First-principles data

According to HSE06 hybrid DFT, In3P2Sb [I-4m2] has a theoretical maximum gap around the Fermi energy of 0.777 eV and a theoretical gap between the highest occupied and lowest unoccupied levels of 0.777 eV.
According to HSE06@PBE, HfZr3O8 [P-42m] has a theoretical maximum gap around the Fermi energy of 6.170 eV and a theoretical gap between the highest occupied and lowest unoccupied levels of 6.170 eV.
At the HSE06 hybrid DFT level, Cu2InO4Sc [P-3m1] (at a (0001) biaxial strain of -1%) shows a theoretical maximum gap around the Fermi energy of 2.216 eV and a theoretical gap between the highest occupied and lowest unoccupied levels of 2.216 eV.
At the LAK level, orthorhombic MgN2Si [Pna21] shows a theoretical maximum gap around the Fermi energy of 5.236 eV and a theoretical gap between the highest occupied and lowest unoccupied levels of 5.236 eV. In the lab, it shows a band gap of 5.6 eV (wurtzite-type superstructure, orthorhombic, powder, X-ray absorption and emission spectroscopy).
According to DFT (PBE), N at the O position (site 1 of 2) in GeO4Si [C2221] (6.25% N-doped) has a theoretical maximum gap around the Fermi energy of 2.626 eV.
At the HSE06 hybrid DFT level, H4Li2Pd [I4/mmm] shows a theoretical maximum gap around the Fermi energy of 2.433 eV and a theoretical gap between the highest occupied and lowest unoccupied levels of 2.433 eV.
According to DFT (PBE), AlHSe2 [Pnma] has a theoretical maximum gap around the Fermi energy of 2.308 eV and a theoretical gap between the highest occupied and lowest unoccupied levels of 2.308 eV.
According to optB86b-vdW, La at the Sr position in cubic O3SrTi [Pm-3m] (1/8 substitution) has a theoretical maximum gap around the Fermi energy of 2.033 eV and a theoretical gap between the highest occupied and lowest unoccupied levels of 0.000 eV. Experimentally, undoped O3SrTi (perovskite, Pm-3m) has a band gap of 3.3 eV.
According to mBJ, BMgO3Rb [P63/mmc] has a theoretical maximum gap around the Fermi energy of 6.387 eV and a theoretical gap between the highest occupied and lowest unoccupied levels of 6.387 eV.
At the rSCAN level, neutral interstitial O in Ga3O7P [R3m] (supercell size: 33 atoms) shows a theoretical maximum gap around the Fermi energy of 3.080 eV and a theoretical gap between the highest occupied and lowest unoccupied levels of 3.080 eV.
According to HSE06 hybrid DFT, Be at the B position in calcite-type BGaO3 (1/8 substitution) has a theoretical maximum gap around the Fermi energy of 5.193 eV, a theoretical gap between the highest occupied and lowest unoccupied levels of 0.417 eV, a net spin magnetization integrated over the cell of 1 Bohr magnetons and a max. atomic spin moment m_s of 0.190 Bohr magnetons.
At the WC level, Al at the Zn position (site 2 of 2) in MgO5Zn4 [I-4m2] (25% Al-doped) shows a theoretical maximum gap around the Fermi energy of 0.724 eV and a theoretical gap between the highest occupied and lowest unoccupied levels of 0.000 eV. In experiments on Zn0.8Mg0.2O (alloy, wurtzite, P63mc), the optical gap is 3.75 eV (film, 300 K, nominal composition, Mg fraction 0.1725 by EDX, Tauc plot of absorption).